Simulation summary

With r2SCAN+rVV10, we obtain for Cd₂HgMgSe₄ (space group I4̄2m, tetragonal) a volume per atom of 28 Å³ per atom.
Calculations on BaO₃Sn₂ (space group Cmcm, orthorhombic) with r2SCAN+rVV10 yield a volume per atom of 21 Å³ per atom.
Measurements on Hf5Sn3 (P63/mcm) find a volume of 22.19 Å³/atom (diffraction). Calculations on Hf5Sn3 (space group P63/mcm) with r2SCAN+rVV10 yield a volume per atom of 22 Å³ per atom.
Calculations on CoO₆TeZn₂ (space group C2/c, monoclinic) with r2SCAN+U yield a volume per atom of 11 Å³ per atom.
Calculations on AuBi₄Rh (space group P2₁/c, monoclinic) with r2SCAN+rVV10 yield a volume per atom of 26 Å³ per atom.
Calculations on CaFeO₁₄P₄V (space group P1, triclinic) with r2SCAN+U yield a volume per atom of 13 Å³ per atom.
With r2SCAN, we obtain for CaY2Te4 (space group P2/m) a volume per atom of 35 Å³ per atom.
Calculations on CaPd₄Te₂ (space group P4₂/mnm, tetragonal) with r2SCAN yield a volume per atom of 20 Å³ per atom.
Calculations on AgMg2GaTe4 (space group I-42m) with HSE06 yield a volume per atom of 32 Å³ per atom.
When Li (R-3m) is measured, the volume is 21.06 Å³/atom (20 K, diffraction). Calculations on Sm-type Li with r2SCAN yield a volume per atom of 21 Å³ per atom.
Calculations on Cu₂NiSc (space group I4/mmm, tetragonal) with r2SCAN yield a volume per atom of 13 Å³ per atom.
With r2SCAN+rVV10, we obtain for CuGaGeTe4 (space group I-4) a volume per atom of 29 Å³ per atom.